Computed values

Within DFT (PBE), W6Ir5Pt (space group Pmm2) is found to have an atomic volume of 15.1 A^3/atom. CaP2Zn2 (space group P-3m1) (under biaxial strain of +0.75% in the (11-20) plane) was studied in PBE+D3, where its theoretical energy band gap equals 0.77 eV. Within SevenNet-l3i5+D3(BJ) (machine-learned potential), ordered Zr0.5Ti0.5I4 (space group C2) (under biaxial strain of -1.5% in the (100) plane) is found to have an atomic volume of 36.7 A^3/atom. ordered Sc0.4In0.4Al0.2N (space group Cm) was studied in DFT (PBEsol) (remark: doubtful), where its hole effective mass (harmonic mean over directions) equals 0.712 m₀. AgCuIn (space group Imm2) (at p = 3 GPa) was studied in DFT (PBEsol), where its density of states within about 0.2 eV of the Fermi energy equals 0.240 states/eV per atom and its Fermi-surface average of vF equals 11.97 10⁵ m/s. Within DFT (PBEsol), BaTiO3 (space group Amm2) (+3% uniaxial strain along [010], other dimensions held) is found to have a mean nearest-neighbour distance of 2.059 Å, a minimum first-shell distance around O of 1.855 Å and a maximum first-shell bond length around oxygen of 1.991 Å. Within DFT-LDA, rock-salt BrRb (at p = 2 GPa) is found to have an atomic volume of 34.1 A^3/atom. When BrRb (Fm-3m) at ambient pressure is measured, the volume is 40.65 Å³/atom (diffraction). CoO4V (space group Cmmm) was studied in DFT (PBEsol), where its theoretical density equals 5.358 g/cc, its mean nearest-neighbour distance equals 1.860 Å, its lattice parameter a equals 6.160 Å, its unit cell dimension b equals 6.236 Å, its c-axis lattice parameter equals 2.805 Å and its mean distance d_avg of the 6 nearest atoms from the Co site equals 1.855 Å.